Simulation summary

At the PET-OMat-S (machine-learned potential) level, VNbC2 in P-6m2 (-1% biaxial strain in the (0001) plane) shows an atomic volume of 10.1 A^3/atom.
According to AM05, PtNi3Ge2Si2 in Pm (+1.2% biaxial strain in the (100) plane) has an atomic volume of 13.4 A^3/atom.
At the r2SCAN level, AgLaO2 in I41/amd shows an atomic volume of 16.7 A^3/atom.
According to PBE, LuPtSn in P-62m (+3% biaxial strain in the (0001) plane) has an atomic volume of 21.6 A^3/atom.
At the PET-MAD-S 1.6 (machine-learned potential) level, GaAlNP in Pmm2 (-0.5% biaxial strain in the (001) plane) shows an atomic volume of 15.0 A^3/atom.
According to MS2, LiMgNdHg in F-43m (remark: not the ground state) has an atomic volume of 24.1 A^3/atom.
At the SevenNet-0 (machine-learned potential) level, PtSi in Pm-3m shows an atomic volume of 14.7 A^3/atom. When PtSi (Pnma) is measured, the volume is 14.95 Å³/atom (diffraction).
According to SevenNet-l3i5 (machine-learned potential), MnFeGe4 in I422 (-1% biaxial strain in the (100) plane) has an atomic volume of 14.5 A^3/atom.
At the SevenNet-0 (machine-learned potential) level, rock-salt GeSe shows an atomic volume of 23.2 A^3/atom. In experiments on GeSe (Pnma), the volume is 22.91 Å³/atom (diffraction).
According to r2SCAN, Ta2O5 in Cmmm (+2.25% biaxial strain in the (001) plane) has an atomic volume of 14.4 A^3/atom. Experiment gives unstrained Ta2O5 (Pmmm) a volume of 12.73 Å³/atom (diffraction).
According to EDIP (force field), 14H-SiC in P3m1 (-0.8% uniaxial strain along [1-100]) has an atomic volume of 10.3 A^3/atom. When unstrained SiC (P3m1) is measured, the volume is 10.35 Å³/atom (diffraction).
At the PET-OMat-S+D3(BJ) (machine-learned potential) level, zinc-blende AlP shows an atomic volume of 20.3 A^3/atom.
According to PBEsol, VGeO4 in I41md has an atomic volume of 9.6 A^3/atom.
At the PBE+D3(BJ) level, InLiH2F2 in R3m shows an atomic volume of 11.1 A^3/atom.
According to SevenNet-l3i5+D3(BJ) (machine-learned potential), Zn2Hg2S3Se in Pmm2 (+1.6% uniaxial strain along [100]) has an atomic volume of 23.4 A^3/atom.
At the PBE level, Tb2Co3P5 in Ibam shows an atomic volume of 14.4 A^3/atom.